Calculations on tetragonal RuW₂Ta₂ (space group #139) with hybrid DFT (HSE06) yield a near-Fermi-level density of states (DOS, window half-width ≈ 0.2 eV) of 0.445 states/eV per atom. Calculations on NbTaV (space group Imma) with MACE-MPA-0 (machine-learned potential) yield an E_f of 0.06 eV per atom. Calculations on tetragonal AlNaTe₂ (space group #122) with hybrid DFT (HSE06) (remark: without LO-TO splitting) yield a highest-frequency Γ mode without LO–TO splitting of 332 cm-1. Calculations on Ba3SnS4 (space group Pmm2) with PET-OMAD-S (machine-learned potential) yield a Hill shear modulus of 19.04 GPa, a VRH-averaged elastic modulus E of 49.65 GPa, a VRH Poisson's ratio of 0.304, a polycrystalline longitudinal elastic wave velocity vl of 3.871 km/s, an aggregate shear-wave velocity VS of 2.055 km/s and a θD from elastic constants of 219.2 K. Calculations on rhombohedral CuSiAsS (space group #160) with DFT-PBEsol yield an atomic volume of 18.7 Å³/atom. Calculations on tetragonal Zn₂HgSTe₂ (space group #119) with DFT (r2SCAN) yield a theoretical energy gap of 0.60 eV. Calculations on rhombohedral WNiF₆ (space group #148) with DFT (r2SCAN) yield an atomic volume of 12.7 Å³/atom. With OFR2, we obtain for tetragonal Au₂CaSi₂ (space group #139) an atomic volume of 18.6 Å³/atom. Experiment gives Au2CaSi2 (I4/mmm) a volume of 18.70 Å³/atom (diffraction). Calculations on trigonal ordered Rb₀.₅Na₀.₅ZnSb (space group #164) with DFT-PBEsol yield an E_f of -0.32 eV per atom. Calculations on orthorhombic AuCsSe (space group #63) with WC yield a theoretical direct gap Eg,dir of 1.853 eV. Calculations on KBC (space group P-6m2) with PBEsol+D3(BJ) yield an E_f of 0.11 eV per atom. With AM05, we obtain for monoclinic Sc₆As₂PS₃ (space group #12) a near-Fermi-level density of states (DOS, window half-width ≈ 0.4 eV) of 0.400 states/eV per atom. With r2SCAN+rVV10, we obtain for triclinic TlTeH (space group #2) ((100) plane strained biaxially by -0.8%) (remark: doubtful: the result may have an error that comes from the set-up or the analysis) a minimum optical phonon frequency ω_min at the Γ point (imaginary modes negative) of -56.30 cm-1. With SevenNet-0 (machine-learned potential), we obtain for Cu2Sb-type manganese aluminum germanide (space group #129) (remark: without LO-TO splitting) a highest-frequency Γ mode without LO–TO splitting of 298 cm-1. With DFT-PBEsol, we obtain for orthorhombic CdPb₃SeTe₃ (space group #38) a minimum optical phonon frequency ω_min at the Γ point (imaginary modes negative) of 28.31 cm-1. With DFT (LDA), we obtain for rhombohedral Ba₂BN₂Cl (space group #166) an atomic volume of 22.9 Å³/atom.